Calculated properties

Formula	Symmetry	System	Method	Remark	Result	experiment
WSSe	R3m, no. 160	two-dimensional (2D) nanosheet, 4L	LDA	doubtful	vacuum work function 3.71 eV	-
Cd3HgZnTe5	R3m	-	PET-OMAD-S (machine-learned potential)	without LO-TO splitting	highest optical phonon frequency at Γ 182 1/cm	-
Hf2ZrS5Se	P3m1, no. 156	Sb substitutional on Se, site fraction 1/4	r²SCAN+D3(BJ)	-	lattice parameter along the a axis 3.651 angstrom; c 17.92 angstrom; average distance from the dopant site to its 3 nearest neighbors 2.932 angstrom; volumetric strain based on volume per atom 0.638 %	-
wurtzite BP	P63mc	(10-10) surface, 8.3 Å film	HSE06@PBE	-	ionization energy 5.52 eV	-
BN	P-6m2, no. 187	two-dimensional (2D) nanosheet, 4L	HSE06@PBE	-	theoretical VBM–CBM gap 5.64 eV	BN (P-6m2): optical gap = 5.83 eV (film, 1 layer, UV-vis absorption)
NbSe2	P63/mmc, no. 194	two-dimensional (2D) nanosheet, 4L	PBEsol	-	density of states within about 0.2 eV of the Fermi energy 0.899 states/eV per atom	-
InAlN2	P3m1	(11-20) surface, 8.3 Å film	PET-OMat-S (machine-learned potential)	-	surface energy γ 1.33 J/m^2	-
ilmenite-type LiAsO3	R-3, no. 148	N substitutional on O, site fraction 1/24	SevenNet-l3i5 (machine-learned potential)	-	substitution energy 4.39 eV	-